- Nd2Te3 [No. 62]: BLYP volume 35.4 Å³ per atom [experiment: volume 31.72 Å³/atom (153 K, diffraction)]
- CeB4 [P4/mbm]: PET-OMat (a learned potential that was trained on PBE), at its own relaxed structure and not DFT's volume 10.5 Å³ per atom [experiment: volume 10.64 Å³/atom (diffraction)]
- α-MnMoO4 [C2/m]: r2SCAN+rVV10 volume 13.9 Å³ per atom [experiment: volume 14.23 Å³/atom (diffraction)]
- chalcopyrite CdSiAs2: r2SCAN0 volume 23.6 Å³ per atom
- alpha-BeH2: SCAN volume 7.7 Å³ per atom [experiment: volume 8.09 Å³/atom (diffraction)]
- B11 TiAg [No. 129]: optB88-vdW volume 17.3 Å³ per atom [experiment: TiAg (P4/mmm): volume 17.17 Å³/atom (diffraction)]
- PrNi [No. 63]: optB88-vdW volume 22.2 Å³ per atom [experiment: volume 22.06 Å³/atom (diffraction)]
- orthorhombic perovskite LaInO3: PBE0 volume 14.0 Å³ per atom [experiment: volume 13.97 Å³/atom (295 K, diffraction)]
- D024 TiNi3: LAK volume 11.9 Å³ per atom [experiment: volume 11.67 Å³/atom (diffraction)]
- Co2SiO4 [Pnma]: PBE+U volume 11.0 Å³ per atom [experiment: volume 10.51 Å³/atom (2 K, diffraction)]
- MgAgAs-type ErPdSb: rev-vdW-DF2 volume 23.1 Å³ per atom
- A15 Cr3Ga [No. 223]: optB86b-vdW volume 11.8 Å³ per atom [experiment: volume 12.58 Å³/atom (diffraction)]
- cristobalite-type BPO4: PBE volume 11.0 Å³ per atom [experiment: volume 10.38 Å³/atom (diffraction)]
- ZnAl2O4 spinel: PBEsol, at 300 K with vibrations, on the crystal relaxed again in that volume 9.6 Å³ per atom [experiment: volume 9.44 Å³/atom (diffraction)]
- cubic CdTe: r2SCAN volume 35.3 Å³ per atom [experiment: volume 34.01 Å³/atom (diffraction)]
- β-K2SO4-type Tl2SeO4: PBE (remark: it relaxed far from the starting structure) volume 21.5 Å³ per atom [experiment: volume 18.91 Å³/atom (diffraction)]
- L10 MnPt: r2SCAN volume 14.7 Å³ per atom [experiment: volume 14.66 Å³/atom (diffraction)]
- orthorhombic GeS2 [Fdd2]: MACE-MPA-0 (a learned potential that was trained on PBE), at its own relaxed structure and not DFT's volume 28.6 Å³ per atom [experiment: volume 24.82 Å³/atom (diffraction)]
- MnP-type RhGe: HSE06 volume 15.0 Å³ per atom [experiment: volume 15.01 Å³/atom (diffraction)]
- VOCl [No. 59]: PBE+D3 volume 15.4 Å³ per atom [experiment: volume 16.44 Å³/atom (diffraction)]
- CsGeB3O7 [No. 33]: r2SCAN+D3 volume 13.5 Å³ per atom [experiment: volume 13.69 Å³/atom (293 K, diffraction)]
- cubic ZrO2: r2SCAN+D3 volume 10.9 Å³ per atom [experiment: volume 10.99 Å³/atom (diffraction)]
- K3CdB5O10 [No. 14]: SCAN volume 13.6 Å³ per atom [experiment: volume 13.75 Å³/atom (296 K, diffraction)]
- tetrahedrite Cu12Sb4S13: PBE volume 19.3 Å³ per atom [experiment: volume 19.00 Å³/atom (295 K, diffraction)]